Task: estimate the r2SCAN+rVV10 result for Ba4Rh (space group Cmmm, orthorhombic).
Answer: volume 50.6 Å³/atom

Q: What does r2SCAN give for Au8Ga2Ge (space group C2/m)?
A: The volume is 18.1 Å³/atom.

Task: estimate the r2SCAN result for Sc4InGaO (space group Cmcm, orthorhombic).
Answer: volume 19.5 Å³/atom

Q: What does r2SCAN give for SrMg2Sn (space group P4/nmm, tetragonal)?
A: The volume is 29.8 Å³/atom.

Task: estimate the r2SCAN result for Pd6AuIn8 (space group R-3, rhombohedral).
Answer: volume 19.8 Å³/atom

Q: What does r2SCAN give for Ca3TiTa3N8 (space group R-3m, rhombohedral)?
A: The volume is 12.5 Å³/atom.

Task: estimate the r2SCAN+rVV10 result for C4H8O2S2 (space group P21/c).
Answer: volume 9.6 Å³/atom
As measured, C4H8O2S2 (P21/c) has a volume of 9.87 Å³/atom (110 K, diffraction).

Q: What does r2SCAN+U give for RbCeCoO4 (space group P2_1/m, monoclinic)?
A: The volume is 16.9 Å³/atom.